Sn6MgZnO8, 2D slab, in-plane εxx = εyy = +4% / PBEsol / CBM effective mass 0.46 m0
rhombohedral WMo (space group R-3m) / PET-MAD-S 1.6 (machine-learned potential) / Debye temperature ΘD from the average sound velocity 207.1 K
trigonal ZnAl2HfO6 (space group P-3m1) / MACE-MPA-0+D3(BJ) (machine-learned potential) / E_f -2.87 eV/atom
Bi2Te2S, 2D slab / PBE+D4 / electron affinity χ 4.41 eV
cubic hafnium oxide / PBE (remark: doubtful) / average volume per atom 10.9 Å³/atom [expt.: volume 11.15 Å³/atom (diffraction)]
cubic BaSrTiNbO6 (space group F-43m), in the BaSrHfNbO6 lattice / SCAN / calculated E_gap 0.00 eV
TeMoO6 (space group P4/mmm), at 2.5 GPa / r2SCAN / a-axis lattice constant 3.758 Å / c lattice constant 7.510 Å / mass per unit volume 5.003 g/cc / average nearest-neighbor distance ⟨dNN⟩ 1.877 Å / average distance from the Te site to its 6 nearest neighbors 1.877 Å
NbTaMo2 (space group Fm-3m), on the lattice of NbWMo2 / PBEsol / DOS within ~0.2 eV of EF 0.564 states/eV per atom / mean Fermi velocity ⟨vF⟩ 8.321 10⁵ m/s
orthorhombic Rb2Mn5As4 (space group Cmcm) / PBE / a-axis lattice constant 11.82 Å / b 6.855 Å / c lattice constant 11.89 Å
GaInO3 (space group C2/m) / MACE-MPA-0+D3(BJ) (machine-learned potential) / average volume per atom 11.7 Å³/atom [expt.: GaInO3 (P63/mmc): volume 11.42 Å³/atom (diffraction)]
tetragonal CLLC (space group P4/mmm), (001) in-plane biaxial strain of -1% / r2SCAN0 / calculated Eg^dir 5.986 eV
orthorhombic PbCdSSe (space group Pmm2) / r2SCAN / DOS within ~0.2 eV of EF 0.027 states/eV per atom
tetragonal Li6O2ClBr (space group P4/mmm), +3.6% [001] uniaxial strain, lateral dimensions fixed / LDA / strain-induced change in total energy 4.399 meV/atom / axial stress under uniaxial loading (tensile positive) 3.328 GPa
wurtzite GaN (space group P63mc) / PBE0 / calculated Eg^dir 3.936 eV [expt.: band gap 3.4 eV (bulk)]
tetragonal WHfCN (space group P4/mmm) / PBEsol (remark: without LO-TO splitting) / highest-frequency Γ mode without LO–TO splitting 604 cm⁻¹
orthorhombic SiC3 (space group Imm2) / PBEsol (remark: doubtful: the gap is so narrow that the bands may be inverted) / hole effective mass (harmonic mean over directions) 0.527 m0
tetragonal Li4WO4 (space group I4/m) / MACE-MPA-0 (machine-learned potential) (remark: doubtful: it relaxed to a cell whose proportions differ from the given one's by over 8%) / bulk modulus B 77 GPa
HgSnNAs (space group P3m1) / PBE (remark: doubtful) / C44 11.49 GPa / Poisson's ratio (Voigt–Reuss–Hill average) 0.328 / polycrystalline longitudinal sound velocity 3.413 km s⁻¹ / transverse elastic wave velocity in the polycrystal 1.728 km s⁻¹ / Debye temperature ΘD from the average sound velocity 201.6 K
orthorhombic VMn2O6 (space group Cmce) / PBE+U / maximum local spin moment 4.000 μ_B
rock-salt ScP (space group Fm-3m) / PBE / average volume per atom 18.8 Å³/atom [expt.: volume 18.74 Å³/atom (diffraction)]
TiNbN2 (space group P-6m2), +1% uniaxial strain along [0001] / r2SCAN / DOS within ~0.2 eV of EF 0.444 states/eV per atom / mean Fermi velocity ⟨vF⟩ 3.689 10⁵ m/s
La4C2N5 (space group C2/m) / PET-OMat-S (machine-learned potential) / lowest zone-centre optic mode frequency (negative when imaginary) 88.13 cm⁻¹
trigonal Ga3AlP2N2 (space group P3m1) / optB88-vdW (remark: doubtful: it includes the strain energy of another functional's geometry) / E_f -0.34 eV/atom
hexagonal NbWSi (space group P-62m) / PBE / average volume per atom 15.6 Å³/atom
trigonal Rb2LiFeF6 (space group P-3m1) / PBE+U / magnetization M 0.50 μB per atom
trigonal Ge5SSe9 (space group P3m1) / PBE+D3(BJ) / average volume per atom 22.0 Å³/atom
tetragonal dinickel silicide (space group I4/mmm), in the Pt2Si lattice / PBEsol / lowest zone-centre optic mode frequency (negative when imaginary) 119.0 cm⁻¹
tetragonal TaWC2 (space group P4/mmm), (100) in-plane biaxial strain of +1.2% / PBE (remark: doubtful) / strain-induced change in total energy 5.442 meV/atom
ZrSiC2 (space group R3m), +4.5% biaxial strain in the (0001) plane, other dimensions held / GW (G0W0@PBEsol) / calculated Eg^dir 1.598 eV
Sc2GaN3 (space group Immm), +3.6% uniaxial strain along [100], other dimensions held / PBEsol / average nearest-neighbor distance ⟨dNN⟩ 2.214 Å / shortest Ga–neighbor distance in the first coordination shell 2.205 Å / first-shell Ga bond distance (max.) 2.233 Å
tetragonal Ca2LaTaN4 (space group I-4m2) / PET-OMat-S (machine-learned potential) / average volume per atom 14.5 Å³/atom
YCuCoP2 (space group I-4m2) / PBE / DOS within ~0.2 eV of EF 0.343 states/eV per atom